{"formula": "hexagonal cadmium selenide", "xc": "rev-vdW-DF2", "cell volume per atom [Å3/atom]": 30, "experimental value": "volume 28.05 Å³/atom (diffraction)"}
{"formula": "tin", "sg": "R-3m", "xc": "PBEsol", "DOS within ~0.2 eV of EF [states/eV per atom]": 0.514}
{"formula": "Br3Li6N", "sg": "Fm-3m", "xc": "PET-OMat-S (machine-learned potential)", "formation enthalpy [eV atom⁻¹]": -1.1}
{"formula": "AuMg2Ni", "sg": "P4/mmm", "case": "+1% biaxial strain in the (110) plane", "xc": "PBE", "strain component in the direction normal to (110) [%]": -1.573}
{"formula": "cubic strontium titanate", "xc": "RPBE", "electron effective mass m* [mₑ]": 0.58, "experimental value": "electron mass 1.5 mₑ (a cyclotron mass, at a low temperature, by quantum oscillations, on electron-doped single crystals)"}
{"formula": "Co2FeAl", "sg": "Cmmm", "xc": "MACE-MPA-0 (machine-learned potential)", "structural energy difference relative to the Cmcm form [meV per atom]": 13.14}
{"formula": "ordered Ta0.5Nb0.5P", "sg": "R-3m", "case": "on the lattice of TaNbAs2", "xc": "TPSS", "DOS within ~0.2 eV of EF [states/eV per atom]": 0.875}
{"formula": "Li3Mn2GaO6", "sg": "C2/m", "xc": "PBE+U", "cell volume per atom [Å3/atom]": 10}
{"formula": "LaNbO8Si2", "sg": "I-4m2", "case": "+1.5% biaxial strain in the (001) plane", "xc": "PBE0@PBE", "calculated minimum vertical band gap [eV]": 5.049}
{"formula": "Al3As2Sb", "sg": "I-4m2", "xc": "AM05", "remark": "without LO-TO splitting", "maximum zone-center phonon frequency (no LO-TO splitting) [1/cm]": 364}
{"formula": "HfO6SiSn", "sg": "P2", "xc": "SevenNet-l3i5 (machine-learned potential)", "cell volume per atom [Å3/atom]": 20}
{"formula": "cadmium metastannate", "sg": "R32", "case": "+3% biaxial strain in the (0001) plane", "xc": "MACE-MPA-0 (machine-learned potential)", "softest optical mode frequency at q = 0 (negative if unstable) [1/cm]": 69.17}